Computed values

InGaMgO4 (space group R3m) was studied in DFT (PBEsol), where its formation enthalpy equals -2.07 eV/atom.

Within PBE+rVV10L, TaNbP2 (space group Pc) (remark: doubtful: it includes the strain energy of another functional's geometry) is found to have a formation enthalpy of -1.01 eV/atom.

orthorhombic Cu2GeSe3 was studied in DFT (PBE), where its formation enthalpy equals -0.24 eV/atom. Experiment gives Cu2GeSe3 (Imm2) a formation enthalpy of -173.9 kJ/mol (298 K, EMF).

β-MoTe2 was studied in rev-vdW-DF2 (remark: doubtful: it includes the strain energy of another functional's geometry), where its formation enthalpy equals -0.23 eV/atom. In the lab, MoTe2 (P21/m) shows a formation enthalpy of -84 kJ/mol (powder, 298.15 K, quoted from O'Hare and Hope).

A sheet of SnGeBi4Se8 (space group Cm) (1 layer) was studied in rev-vdW-DF2, where its formation enthalpy equals -0.31 eV/atom.

SnGeSTe (space group R3m) was studied in r2SCAN meta-GGA, where its formation enthalpy equals -0.20 eV/atom.

Within r²SCAN+D3(BJ), ZrSnS4 (space group P2/m) is found to have a formation enthalpy of -1.17 eV/atom.

Hf2ZrSe6 (space group C2/m) was studied in PBE+D3(BJ), where its formation enthalpy equals -1.34 eV/atom.

BaCaMg8Y2 (space group P3m1) was studied in PW91 (remark: doubtful: it includes the strain energy of another functional's geometry), where its formation enthalpy equals -0.07 eV/atom.

Within DFT (PBE), scheelite-type HfGeO4 is found to have a formation enthalpy of -2.60 eV/atom.

ZrSeTe (space group P3m1) was studied in r2SCAN meta-GGA (remark: doubtful: it includes the strain energy of another functional's geometry), where its formation enthalpy equals -1.29 eV/atom.

In3Al3Sb2PAs3 (space group P31m) was studied in DFT-LDA (remark: doubtful: it includes the strain energy of another functional's geometry), where its formation enthalpy equals -0.23 eV/atom.